First-principles data

Crystal & Space group & System & Method & Remark & Result & experimental value \\
\hline
ScCu3 & I4/mmm & (100) surface, 3.9 Å film & PET-OMat-S (machine-learned potential) & - & surface energy 1.31 J/m² & - \\
BaPbSSe & R3m, rhombohedral & point defect Ca_{Ba}, 1 of 7 replaced & MACE-MPA-0 (machine-learned potential) & - & substitution energy 0.06 eV & - \\
YScAlN3 & P3m1, trigonal & - & DFT-PBEsol & - & lattice constant a 3.180 Å; lattice constant c 7.704 Å & - \\
tetragonal Sr2NiWO6 & - & (100) facet, 11.2 Å thick & DFT-PBE & not the ground state; doubtful: the gap is so narrow that the bands may be crossed or inverted & computed band gap 0.13 eV & bulk Sr2NiWO6 (I4/m): band gap = 3.17 eV (powder, diffuse reflectance) \\
FeNi3ZnAl3 & P4mm, tetragonal & (110) facet, 6.2 Å thick & DFT-PBE & - & density of states within about 0.2 eV of the Fermi level 0.622 states/eV per atom; spin polarisation near the Fermi level -26.10 %; largest spin moment on one atom 1.963 μB & - \\
WGeSi & I4mm, tetragonal & (100) facet, 8.1 Å thick & MS2 & - & computed band gap 0.00 eV & - \\
2H-WTe2 & - & sheet, 1L & DFT-PBE & - & ionization potential 4.62 eV & - \\
B1 HfC & - & (001) facet, 7.0 Å thick & WC & - & computed band gap 0.00 eV & - \\
Pt3CoSi4 & P21/m, monoclinic & - & SevenNet-0 (machine-learned potential) & - & volume 14.5 Å³ per atom & - \\
SrCaPBr & P4/mmm, tetragonal & (110) facet, 9.2 Å thick & hybrid DFT (HSE06) & - & electron affinity 2.37 eV & - \\
Ta2Co & I4/mcm, tetragonal & (101) facet, 5.7 Å thick & DFT-PBEsol & - & surface energy 3.10 J/m² & - \\
diamond cubic Si & Fd-3m, cubic & (111) facet, 12.6 Å thick hydrogen-passivated film & WC & - & electron affinity 3.86 eV & - \\
Si3C & P3m1, trigonal & (11-20) facet, 10.1 Å thick & DFT (r2SCAN) & - & density of states within about 0.2 eV of the Fermi level 0.106 states/eV per atom & - \\
Ga2CS & R3m, rhombohedral & neutral point defect V_{Ga} (4-fold site), 28-atom cell, μi = μi(pure element) & rVV10 & doubtful: it includes the strain energy of another functional's geometry & formation energy 2.20 eV & - \\
PdPt3S4 & Fmmm & neutral S vacancy, 24-atom cell, from the pure elements & DFT-PBEsol & - & formation energy 3.54 eV & - \\
GeSb2SeTe3 & R3m, rhombohedral & sheet, 2-layer-thick film & r2SCAN+rVV10 & doubtful: so small a gap may close between the k-points & computed band gap 0.07 eV & - \\
CdAl2S2O2 & Imma, orthorhombic & - & DFT-PBEsol & doubtful: the cell and its end members may not have kept one structure & energy of mixing from CdAl2O4 and CdAl2S4 in the Fd-3m structure 189.3 meV/atom & - \\
ordered AlSb0.75P0.25 & P-43m, cubic & - & PET-OMat-S+D3(BJ) (machine-learned potential) & - & volume 26.6 Å³ per atom & - \\
SnPbS2 & P4/mmm, tetragonal & (110) facet, 11.8 Å thick & vdW-DF-cx & - & ionization potential 4.30 eV & - \\
Ga4TeSeS2 & - & sheet & DFT (r2SCAN) & - & electron affinity 3.65 eV & - \\
CsYCdTe2Se & Cmcm, orthorhombic & - & PET-OMat-S+D3(BJ) (machine-learned potential) & - & bulk modulus 23 GPa & - \\
ZrV2CN2 & P3m1, trigonal & - & DFT-PBEsol & - & lattice constant a 3.030 Å; lattice constant c 7.330 Å; density 6.641 g/cm³; mean distance to the nearest neighbour 2.099 Å; shortest distance between two atoms 2.054 Å & - \\
LiLaSnP2 & Pmmm, orthorhombic & - & WC & doubtful: it includes the strain energy of another functional's geometry & formation energy -0.79 eV per atom & - \\
Pd2Ni3 & - & (100) film, thickness ≈ 7 Å, indexed as {211} in the underlying cubic cell, Au substituted for the outermost Pd & DFT-PBEsol & - & mean distance to the nearest neighbour 2.490 Å; height between the outermost atoms 6.557 Å; distance from a replaced site to the nearest atom of the rest of the film 2.593 Å & - \\
WMo2S3Se3 & Cm, monoclinic & - & HSE06@PBE & - & computed widest gap near the Fermi level 1.267 eV; computed gap between filled and empty levels 1.267 eV & - \\
PtPdSi & I-4m2, tetragonal & neutral point defect V_{Si}, 24-atom cell, μi = μi(pure element) & DFT-PBEsol & - & formation energy 2.32 eV & - \\
Ti4NbC2N3 & R3m & - & DFT (r2SCAN) & - & lattice constant a 3.050 Å; lattice constant c 37.36 Å & - \\
ferroelectric LiTaO3 & - & (11-20) facet, 7.8 Å thick & DFT-PBE & - & ionization potential 6.99 eV & - \\
InBP2 & R3m, rhombohedral & (11-20) facet, 7.3 Å thick & DFT-PBE & - & ionization potential 5.05 eV & - \\
In & - & (001) film, about 9 Å thick, with Au for the outermost In & DFT (r2SCAN) & - & computed band gap 0.00 eV & - \\
CsLuS2 & R-3m & (11-20) surface, 5.9 Å film & DFT (r2SCAN) & - & ionization potential 4.00 eV & - \\
Sb2Ge3O9 & - & point defect Al_{Ge} in a sheet, 1 of 6 replaced & DFT (r2SCAN) & - & electron affinity 6.12 eV & - \\